DFT results

1. Cu3In2Ga3P2S6 in P-4m2: HSE06, with r2SCAN's spin-orbit correction calculated bandgap of the PV cell absorber 1.47 eV
2. Bi2Mg10Te7 in C2, light: 520, lifetime: 1, gap: HSE06, bands: semilocal, shift: -0.2: HSE06, with r2SCAN's spin-orbit correction and a shift set by hand (remark: with an input set by hand) calculated bandgap of the PV cell absorber 1.71 eV
3. chalcopyrite LiInTe2, light: lamp, lifetime: 1, gap: HSE06, bands: semilocal: HSE06, with r2SCAN's spin-orbit correction calculated bandgap of the PV cell absorber 2.04 eV; vs expt.: band gap = 1.5 eV (tetragonal, direct)
4. MgZnTe2 in I-42d, light: 450, lifetime: 1, gap: HSE06, bands: semilocal: HSE06, with r2SCAN's spin-orbit correction calculated bandgap of the PV cell absorber 2.47 eV
5. Zn4SbAsI2 in I-4, light: lamp, lifetime: 1, gap: HSE06, bands: semilocal: HSE06, with r2SCAN's spin-orbit correction calculated bandgap of the PV cell absorber 1.81 eV
6. Sb2S3 in Pnma, light: 638, lifetime: 1, gap: HSE06, bands: semilocal: HSE06, with r2SCAN's spin-orbit correction calculated bandgap of the PV cell absorber 1.60 eV; vs expt.: band gap = 1.7 eV (orthorhombic, 300 K)
7. KCuS in P6_3/mmc: HSE06, without spin-orbit coupling calculated bandgap of the PV cell absorber 1.73 eV
8. MgSnAsP in I2_12_12_1, light: sun, lifetime: 1, gap: HSE06, bands: semilocal: HSE06, with r2SCAN's spin-orbit correction calculated bandgap of the PV cell absorber 1.68 eV
9. Zn8Se7S in C2: HSE06, with r2SCAN's spin-orbit correction calculated bandgap of the PV cell absorber 2.32 eV
10. In2GaTe4Br in C2, light: sun, lifetime: 1, gap: HSE06, bands: semilocal: HSE06, with r2SCAN's spin-orbit correction calculated bandgap of the PV cell absorber 1.58 eV
11. TeS7 in P2_1/c, light: 450, lifetime: 1, gap: HSE06, bands: semilocal, shift: -0.3: HSE06, with r2SCAN's spin-orbit correction and a shift set by hand (remark: with an input set by hand) calculated bandgap of the PV cell absorber 2.24 eV
12. HgCd4Te5 in R3m: HSE06, with r2SCAN's spin-orbit correction calculated bandgap of the PV cell absorber 0.88 eV; vs expt.: HgCd4Te5 (alloy, F-43m): band gap = 1.05 eV (300 K, optical transmission)
13. Zn2AsI in I-42d, light: lamp, lifetime: 1, gap: HSE06, bands: semilocal, shift: -0.2: HSE06, with r2SCAN's spin-orbit correction and a shift set by hand (remark: with an input set by hand) calculated bandgap of the PV cell absorber 1.77 eV
14. Cs3LaBi2Se6 in C2/m, light: 520, lifetime: 1, gap: HSE06, bands: semilocal: HSE06, with r2SCAN's spin-orbit correction calculated bandgap of the PV cell absorber 2.02 eV
15. CdZnSe2 in I-42d, light: lamp, lifetime: 1, gap: HSE06, bands: semilocal: HSE06, with r2SCAN's spin-orbit correction calculated bandgap of the PV cell absorber 1.75 eV; vs expt.: CdZnSe2 (alloy, F-43m): band gap = 2.1 eV (experimental value quoted from Adachi's 2009 compilation)
16. Cd2BeO3 in Cmc2_1: HSE06, with r2SCAN's spin-orbit correction calculated bandgap of the PV cell absorber 2.19 eV
17. ZnGa2Se4 in P-42c, light: 520, lifetime: 1, gap: HSE06, bands: semilocal: HSE06, with r2SCAN's spin-orbit correction calculated bandgap of the PV cell absorber 2.16 eV; vs expt.: ZnGa2Se4 (phase not stated): band gap = 2.2 eV (298 K, approximate value)
18. TlPb2BiO4 in Pmn21, light: 405, lifetime: 1, gap: HSE06, bands: semilocal: HSE06, with r2SCAN's spin-orbit correction calculated bandgap of the PV cell absorber 2.71 eV
19. RhSCl in P6_3mc, light: 405, lifetime: 1, gap: HSE06, bands: semilocal: HSE06, with r2SCAN's spin-orbit correction calculated bandgap of the PV cell absorber 2.52 eV
20. Zn2SeS in P-42c: HSE06, with r2SCAN's spin-orbit correction calculated bandgap of the PV cell absorber 2.79 eV
21. InAl3As4 in P-43m: HSE06, with r2SCAN's spin-orbit correction calculated bandgap of the PV cell absorber 2.07 eV
22. Cd3BeTe4 in I-42m, light: lamp, lifetime: 1, gap: HSE06, bands: semilocal: HSE06, with r2SCAN's spin-orbit correction calculated bandgap of the PV cell absorber 1.73 eV